Task: estimate the HSE06 hybrid DFT result for ScPt2Cu (#139).
Answer: theoretical band gap 0.00 eV

Task: estimate the HSE06 hybrid DFT result for SrIrAs (P63/mmc).
Answer: theoretical band gap 0.00 eV

Q: What does DD-r2SCANH give for Cs2NaRhI4Br2 (#12)?
A: The theoretical band gap is 3.23 eV.

Q: What does GW (G₀W₀@PBE) give for 4H-SnS2 (P63mc) (+4.5% biaxial strain in the (0001) plane, other dimensions held)?
A: The theoretical band gap is 1.83 eV.
Measurements on unstrained SnS2 (4-layer polytype, P63mc) find a band gap of 2.22 eV (optical absorption).

Task: estimate the AK13 result for Lu2HfO5 (C2/c) (on the lattice of Lu2TiO5).
Answer: theoretical band gap 5.43 eV

Q: What does r2SCAN+rVV10 give for Na2H2ClF3 (Pm) (+4.5% biaxial strain in the (001) plane)?
A: The theoretical band gap is 5.39 eV.

Task: estimate the GW (G₀W₀@HSE06) result for SiO2 (#182) (sheared by +1.12% between the [11-20] and [1-100] axes).
Answer: theoretical band gap 9.24 eV
As measured, unstrained SiO2 (quartz, P3121) has a band gap of 9.0 eV (approximate).

Q: What does GLLB-SC give for chalcopyrite CdGeP2?
A: The theoretical band gap is 1.58 eV.
When it is measured, the band gap is 1.8 eV.

Task: estimate the r2SCAN-L result for Al4N2PAs (#156) (same cell size and shape as Ga4N2PAs).
Answer: theoretical band gap 0.00 eV

Task: estimate the DD-RSH-CAM result for RbKMg2P2 (#99).
Answer: theoretical band gap 2.57 eV

Task: estimate the DFT-LDA result for CuInSiS4 (#82).
Answer: theoretical band gap 1.62 eV

Q: What does HSEsol+SOC give for InCu2SiS4 (I-42m) (on the lattice of AuCu2SiS4)?
A: The theoretical band gap is 0.00 eV.

Q: What does HISS give for Ba5SSe4 (#71)?
A: The theoretical band gap is 3.16 eV.

Task: estimate the HSE06 hybrid DFT result for Rb2PI5 (#107).
Answer: theoretical band gap 2.53 eV

Task: estimate the HSE06 hybrid DFT result for W4MoC5 (#187).
Answer: theoretical band gap 0.00 eV

Task: estimate the r2SCAN+D3(BJ) result for AgBSe2 (#122).
Answer: theoretical band gap 2.13 eV

Task: estimate the DFT-LDA result for MnBeGeSiAs4 (#82).
Answer: theoretical band gap 0.00 eV

Task: estimate the SCAN+rVV10 result for AgP2 (#14) ((100) plane strained biaxially by +2%, remaining dimensions unchanged).
Answer: theoretical band gap 0.86 eV

Q: What does evGW0@r2SCAN give for Li2TlAsI6 (#148) (uniaxially strained by -1% along [0001])?
A: The theoretical band gap is 3.17 eV.

Q: What does HSE06 hybrid DFT give for A15 Nb3Sn (uniaxially strained by -1.6% along [001])?
A: The theoretical band gap is 0.00 eV.
In experiments on unstrained Nb3Sn (A15, Pm-3n), the band gap is 0 eV (a metal, no gap).

Q: What does TM give for Y2In2Se (#166)?
A: The theoretical band gap is 0.00 eV.

Q: What does r2SCAN+rVV10 give for Ca2CrN2 (#12)?
A: The theoretical band gap is 0.00 eV.

Q: What does HSE06 hybrid DFT give for HfMoTi2N4 (Pmmm) (on the lattice of HfZrTi2N4)?
A: The theoretical band gap is 0.00 eV.

Task: estimate the HSE12 result for WMo2Si6 (#21).
Answer: theoretical band gap 0.60 eV